DFT results

With DFT-HSE06, we obtain for ScGa2Al2N5 (R3m) ((0001) in-plane biaxial strain of +1%) a volume of 11.7 Å³ per atom.
Calculations on GeClI (Pnma) with vdW-DF yield a calculated smallest direct gap of 2.559 eV.
With DFT-PBEsol, we obtain for tetragonal manganese mononitride ((001) in-plane biaxial strain of +2.4%) a magnetic moment of 0.00 μB per atom.
With DFT-HSE06, we obtain for Au2InSnSb2 (R3m) an elastic constant C33 of 81.11 GPa, an elastic constant C44 of 9.60 GPa, a Poisson's ratio (Hill average) of 0.453, a longitudinal speed of sound in a polycrystal of 2.978 km/s, a transverse speed of sound in a polycrystal of 0.871 km/s and an elastic Debye temperature of 100.5 K.
With DFT-HSE06, we obtain for HfTiVN3 (P3m1) a formation energy of -1.50 eV per atom.
Calculations on BeMg3S4 (Cm) with DFT-r2SCAN (remark: doubtful) yield an electron effective mass of 0.48 electron masses.
Calculations on KNaMg2Bi2 (P4mm) with GW (G0W0@r²SCAN) yield a calculated smallest direct gap of 1.022 eV.
Calculations on Hf2CuAs4 (P-4m2) with DFT-PBEsol (remark: without LO-TO splitting) yield a highest zone-center phonon of 241 cm⁻¹.
Calculations on YAgS2 (P3m1) with PET-OMAD-S (machine-learned potential) yield a shear modulus (Hill average) of 21.36 GPa, a Young's modulus (Hill average) of 58.10 GPa, an elastic constant C11 of 112.8 GPa, an elastic constant C12 of 48.70 GPa, an elastic constant C13 of 50.85 GPa and an elastic constant C33 of 98.72 GPa.
Calculations on NbB4 (Immm) (on the lattice of CrB4) with DFT-r2SCAN yield a mean distance to the nearest neighbour of 1.759 Å and a mean distance from the Nb site to its 12 nearest neighbours of 2.178 Å.
Calculations on AuGeSb (P3m1) with DFT (LDA) yield a density of states within about 0.2 eV of the Fermi level of 0.440 states/eV per atom and a mean Fermi velocity of 11.61 10⁵ m/s.
With rev-vdW-DF2, we obtain for BaZnAlSi2 (I-4m2) a density of states within about 0.2 eV of the Fermi level of 0.381 states/eV per atom.
With DFT-PBEsol, we obtain for Ba2Sr2CaO5 (Cm) a mean electronic relative permittivity of 4.094 and a long-wavelength refractive index (mean over directions) of 2.023.
Calculations on Sc6CuAuIn4 (I4/mmm) ((001) in-plane biaxial strain of +1.5%) with DFT-PBEsol yield a density of states within about 0.4 eV of the Fermi level of 0.809 states/eV per atom, an energy relative to the unstrained cell of 1.915 meV/atom and a mean in-plane stress, positive in tension of 0.867 GPa.
With DFT-PBEsol, we obtain for CdMn2ZrO6 (R3) a lowest optical phonon at the zone centre (negative if imaginary) of 111.4 cm⁻¹.
Calculations on 2H-tungsten diselenide (P6_3/mmc) ([1-100], [11-20] shear strain component = +2.25%) with DFT (LDA) yield an energy relative to the unstrained cell of 2.619 meV/atom and a shear stress of 1.896 GPa.
With PET-OMAD-S (machine-learned potential), we obtain for In3Ga2P4Sb (R3m) a lowest optical phonon at the zone centre (negative if imaginary) of 27.76 cm⁻¹.
Calculations on In2Al2P3Sb (R3m) ((11-20) in-plane biaxial strain of +2%) with DFT (LDA) yield a lowest optical phonon at the zone centre (negative if imaginary) of 44.40 cm⁻¹.
Calculations on Ba2Sb3AsBi2 (P1) with DFT-r2SCAN yield a highest zone-centre vibration of the computed cell of 192.2 cm⁻¹ and an energy of mixing from BaAs2Bi and BaSb2Bi in the C2/m structure of 3.271 meV/atom.
Calculations on CuAl2-type Ta2Ni (I4/mcm) (-3% biaxial strain in the (001) plane) with DFT-PBEsol yield a lowest optical phonon at the zone centre (negative if imaginary) of 70.22 cm⁻¹.
With PET-MAD-S 1.6 (machine-learned potential), we obtain for Rb2NbSeCl5 (I4mm) a formation energy of -1.79 eV per atom.
With DFT (LDA), we obtain for zinc-blende ZnS (F-43m) ((111) in-plane biaxial strain of -0.5%) a volume of 18.8 Å³ per atom. In experiments on unstrained ZnS (F-43m), the volume is 19.09 Å³/atom (diffraction).
Calculations on boron thiophosphate (BPS4) (I222) with r²SCAN0 yield a calculated smallest direct gap of 4.258 eV. Experimentally, BPS4 (alloy, Ibam) has a band gap of 3.3 eV (UV-vis-NIR spectroscopy).
Calculations on Ru2CuZn (P4mm) with rev-vdW-DF2 yield a density of states within about 0.2 eV of the Fermi level of 0.511 states/eV per atom and a mean Fermi velocity of 4.377 10⁵ m/s.
With DFT-r2SCAN, we obtain for TaRu3Ge2 (P4/mmm) (-1.6% uniaxial strain along [001]) a volume of 14.2 Å³ per atom.
Calculations on Hg4Se3S (Amm2) (-4.5% uniaxial strain along [010], other dimensions held) with MACE-MPA-0 (machine-learned potential) yield an energy relative to the unstrained cell of 9.620 meV/atom and a uniaxial stress, positive in tension of -2.247 GPa.
Calculations on CaWO3 (R-3c) with DFT-r2SCAN yield a formation energy of -2.51 eV per atom.
Calculations on Li3NbSe2Te2 (Cmm2) with DFT-r2SCAN (remark: without LO-TO splitting) yield a highest zone-center phonon of 395 cm⁻¹.
With DD-RSH-CAM, we obtain for Sr4Br3ClI4 (P1) a calculated band gap of 6.46 eV.
Calculations on YZrZn6 (P-6m2) with r²SCAN+D3(BJ)-ATM yield a density of states within about 0.2 eV of the Fermi level of 0.411 states/eV per atom.
With PET-MAD-S 1.6 (machine-learned potential), we obtain for Mg3CaO4 (Cmmm) a mean lattice thermal conductivity at 300 K of 14.71 W/(m K) and a mean lattice thermal conductivity at 300 K with a single isotope of each element of 15.06 W/(m K).
With PET-MAD-S 1.6 (machine-learned potential), we obtain for Fr5HBr4 (I4/m) a shear modulus (Hill average) of 2.53 GPa, a Young's modulus (Hill average) of 6.94 GPa, an elastic constant C11 of 16.37 GPa, an elastic constant C12 of 4.82 GPa, an elastic constant C13 of 4.67 GPa and an elastic constant C33 of 21.31 GPa.